Computed values

gallium tin iodide (Ga<sub>2</sub>SnI<sub>6</sub>) in R3, free-standing 2D crystal, 2 layers
functional: MS0
calculated minimum direct band gap: 2.411 eV

ordered GeS<sub>0.5</sub>Te<sub>0.5</sub> in P2<sub>1</sub>/m
functional: LDA
calculated minimum direct band gap: 0.720 eV

MgHfO3 in R-3, (10-11) surface, 13.1 Å film
functional: r²SCAN+D3(BJ)
calculated minimum direct band gap: 4.525 eV

magnesium silver aluminum selenide (Mg<sub>2</sub>AgAlSe<sub>4</sub>) in I-42m, (100) facet, 8.9 Å film
functional: HSE06
calculated minimum direct band gap: 2.257 eV

silver antimony sulfide in P2/c, (001) facet, 16.2 Å film
functional: PBEsol
calculated minimum direct band gap: 0.344 eV
observed: bulk AgSbS2 (miargyrite, monoclinic, Cc): band gap 1.72 eV (powder, diffuse reflectance spectroscopy)

SnCd<sub>2</sub>S<sub>2</sub>Se in P3m1
functional: HSE06
calculated minimum direct band gap: 1.357 eV

lead tin sulfide (Pb<sub>2</sub>SnS<sub>3</sub>) in Pmmn, (010) facet, 12.4 Å film
functional: HSE06
calculated minimum direct band gap: 1.202 eV

BeZnTe2, (010) film, about 8 Å thick ({11-20} on the underlying hexagonal axes)
functional: HSE06
calculated minimum direct band gap: 3.225 eV